First-principles data

MoS2Se2W [P3m1, no. 156] by GFN1-xTB (tight binding) (remark: doubtful) -> mean electron effective mass 1.27 electron masses
W2Re2SSe7 [Pm], +3.6% uniaxial strain along [100], other dimensions held by r²SCAN+D3(BJ) -> mean distance to the nearest neighbour 2.482 Å, shortest distance from S to its first shell of neighbours 2.371 Å, longest distance from S to its first shell of neighbours 2.399 Å
L11 PdPt [R-3m, no. 166] by rSCAN (remark: doubtful) -> density of states within about 0.4 eV of the Fermi level 1.535 states/eV per atom
W2GeSiO8 [Pmmm], +6.75% shear strain between [001] and [100] by DFT-r2SCAN -> computed band gap 0.0 eV
MoSe4Sn [P-6m2, no. 187] by r²SCAN+rVV10 -> density of states within about 0.2 eV of the Fermi level 0.266 states/eV per atom
h-BN, +1.2% uniaxial strain along [11-20] by rev-vdW-DF2 -> mean transverse strain -0.106 %
Ga2MnO6Sn [P-6m2, no. 187] by SevenNet-0 (machine-learned potential) -> volume 12 Å³ per atom
Rb2GeS3 [C2/m], +3% biaxial strain in the (001) plane by AM05 -> volume 33 Å³ per atom [expt.: unstrained Rb2GeS3 (C2/m): volume 30.40 Å³/atom (296 K, diffraction)]
Mg3Zn5Te8 [Pmm2], Pmm2 order with 58% unlike pairs by DFT-PBEsol -> formation energy -0.5 eV per atom
Ca2CdGeO5 [Pmm2, no. 25], +1.5% shear strain between [100] and [001] by DFT-PBE -> computed smallest direct gap 1.839 eV
AgSe2Tl [P3m1, no. 156] by DFT-PBE -> elastic Debye temperature 130.6 K
A-type Lu2O3 by DFT-PBEsol (remark: doubtful) -> bulk modulus 163 GPa [expt.: Lu2O3 (Ia-3): bulk modulus 144 GPa (powder, equation of state)]
thiogallate-type Al2CdS4 by DFT-PBEsol -> volume 22 Å³ per atom [expt.: volume 22.82 Å³/atom (diffraction)]
MoS4W, free-standing 2D crystal by PET-MAD-S 1.6 (machine-learned potential) -> formation energy -1.0 eV per atom
O6Pb2SnTi [I4mm, no. 107], at 6 GPa by DFT-PBE -> hole mass (harmonic mean over directions) 0.609 m_e
CSn [P63mc, no. 186] by WC -> mean electron effective mass 0.08 electron masses
CuLaOTe [P4/nmm, no. 129], +4.5% shear strain between [110] and [001] by PET-OMAD-S (machine-learned potential) -> energy relative to the unstrained cell -1.874 meV/atom, shear stress 0.133 GPa
GeSi5N8 [I-4], +2% biaxial strain in the (110) plane, other dimensions held by DFT-r2SCAN -> mean in-plane stress, positive in tension 12.03 GPa
ReSSe [P-6m2, no. 187] by PBE+D3(BJ) -> density 9.170 g/cm³, mean distance to the nearest neighbour 2.466 Å, lattice constant a 3.176 Å, lattice constant c 12.32 Å, mean distance from the Re site to its 6 nearest neighbours 2.466 Å
AsGaInP [Cm, no. 8] by WC -> volume 25 Å³ per atom
C3Ta2V [Immm, no. 71], -1.2% biaxial strain in the (001) plane by MACE-MPA-0 (machine-learned potential) -> volume 10 Å³ per atom
AlN4Sc3 [R-3m, no. 166] by LAK (remark: doubtful: it includes the strain energy of another functional's geometry) -> formation energy -1.8 eV per atom
AgBiCuNi [F-43m, no. 216], on the lattice of AgCuNiSn by DFT (LDA) -> computed band gap 0.0 eV
HfN3NbTi [Imm2, no. 44], +4.5% shear strain between [010] and [100] by DFT-PBEsol -> mean distance to the nearest neighbour 2.156 Å, shortest distance from Hf to its first shell of neighbours 2.168 Å, longest distance from Hf to its first shell of neighbours 2.200 Å
Al2O6SrZr [R32, no. 155] by DFT (LDA) -> computed smallest direct gap 3.458 eV
C14 Os2Zr, at 1.5 GPa by DFT-r2SCAN -> lattice constant a 5.191 Å, lattice constant c 8.566 Å, density 15.67 g/cm³, mean distance to the nearest neighbour 2.704 Å, shortest distance from Os to its first shell of neighbours 2.504 Å, longest distance from Os to its first shell of neighbours 3.077 Å [expt.: Os2Zr (C14, P63/mmc) at ambient pressure: a = 5.19, c = 8.53 Å]
HfWC2 [P4/mmm] by DFT-PBE -> density of states within about 0.4 eV of the Fermi level 0.361 states/eV per atom
CaMn2Sb2 [P-3m1, no. 164], at 6 GPa by DFT-PBEsol -> largest spin moment on one atom 3.304 μB [expt.: CaMn2Sb2 (P-3m1) at ambient pressure: ordered moment 3.4 μB (for Mn, neutron diffraction)]
HfSeTe [P3m1, no. 156], at 2 GPa by PBE+D3(BJ) -> volume 25 Å³ per atom
AlGa3In2N6 [P3m1, no. 156] by PET-OMAD-S (machine-learned potential) -> shear modulus (Hill average) 76.50 GPa, Young's modulus (Hill average) 198.0 GPa, elastic constant C11 263.9 GPa, elastic constant C12 110.0 GPa, elastic constant C13 93.31 GPa, elastic constant C33 323.1 GPa
hexagonal-diamond Ge [P63/mmc] by DFT-r2SCAN (remark: doubtful: so small a gap may close between the k-points) -> computed band gap 0.1 eV
As3H2NaO9 [P-1, no. 2] by HSE06@PBE -> computed band gap 5.0 eV